Simulation summary

formula  space group  theory  remark  ΔH_f [eV/atom]  measured
Ga3InSb3As  P3m1, trigonal  DFT-LDA  -  -0.11  -
PbHg4SiP4  Amm2, orthorhombic  PET-OMAD-S (machine-learned potential)  doubtful: the cell's symmetry or starting geometry may have kept it from a lower structure  0.19  -
RuNbSr2O6  C2/m, monoclinic  DFT (PBE)  doubtful: it includes the strain energy of another functional's geometry  -2.44  -
SnLi2Mg  Fm-3m, cubic  SevenNet-l3i5 (machine-learned potential)  -  -0.32  -
α-WO3  P4/ncc, tetragonal  DFT (PBEsol)  -  -2.19  WO3 (P21/c): formation enthalpy -842.9 kJ/mol
Ta2VN3  P-6m2, hexagonal  DFT (PBEsol)  -  -1.28  -
monoclinic AlGaO3  C2/m  DFT (PBEsol)  doubtful: it includes the strain energy of another functional's geometry  -2.49  -
GeS2  Pa-3, cubic  r2SCAN+D3(BJ)  doubtful: it includes the strain energy of another functional's geometry  -0.04  GeS2 (phase not stated): formation enthalpy -0.4332 eV/atom (298 K)
CrHfC  P3m1, trigonal  r2SCAN meta-GGA  doubtful: it includes the strain energy of another functional's geometry  -0.27  -
Pb5Se2Te3  R-3m, rhombohedral  DFT (PBEsol)  -  -0.44  -
GaYO3  R3c, rhombohedral  r2SCAN meta-GGA  -  -2.96  -
WPdS2Se2  P2/m, monoclinic  rev-vdW-DF2  -  -0.32  -
21R-SiC  R3m, rhombohedral  DFT (PBE)  doubtful: it includes the strain energy of another functional's geometry  -0.22  SiC (phase not stated): formation enthalpy -15 kcal/mol (298 K)
Al3IrPt4  P3m1, trigonal  r2SCAN meta-GGA  doubtful: it includes the strain energy of another functional's geometry  -0.66  -
Al3As2Sb  P3m1, trigonal  DFT (PBEsol)  -  -0.29  -
Sn2NbTl  P6_3mc, hexagonal  PET-MAD-S 1.6 (machine-learned potential)  -  0.31  -
InAg2Lu  Fm-3m, cubic  r2SCAN meta-GGA  doubtful: it includes the strain energy of another functional's geometry  -0.36  -
Al2PtNiRu  I4mm, tetragonal  MACE-MPA-0 (machine-learned potential)  -  -0.37  -
Al2YSc3N6  Cm, monoclinic  r2SCAN meta-GGA  -  -1.76  -
Ga4Te2SeS  P3m1, trigonal  PBE+D3(BJ)  -  -0.44  -
TaSiC2  P6_3mc, hexagonal  PET-OMAD-S (machine-learned potential)  -  0.07  -
Re2S3Se  P-3m1, trigonal  DFT (PBE)  doubtful: it includes the strain energy of another functional's geometry  -0.25  -
TiSeN2S  I-4m2, tetragonal  PET-MAD-S 1.6 (machine-learned potential)  -  -0.03  -
ZrHf2SiO8  I-4m2, tetragonal  r2SCAN meta-GGA  -  -3.48  -
Ti2SrBaO6  Cm, monoclinic  r2SCAN meta-GGA  -  -3.47  -
SnSrO2  Cmc2_1, orthorhombic  r2SCAN+rVV10  doubtful: it includes the strain energy of another functional's geometry  -2.20  -
Cr4CN3  Pmmm, orthorhombic  DFT (PBE)  doubtful: it includes the strain energy of another functional's geometry  -0.24  -
LiInTe  Pnma, orthorhombic  PET-OMat-S (machine-learned potential)  -  -0.60  -
WMoS2Se2  P3m1, trigonal  PBE+D3(BJ)  -  -0.79  -
Ni3Sn  R-3m  DFT (PBE)  -  0.34  Ni3Sn (LT, P63/mmc): formation enthalpy -93.8 kJ/mol (298 K)
ScYO3  R3c, rhombohedral  SevenNet-0 (machine-learned potential)  -  -3.57  -
Sn3AgAu  C2, monoclinic  DFT (PBEsol)  -  -0.07  -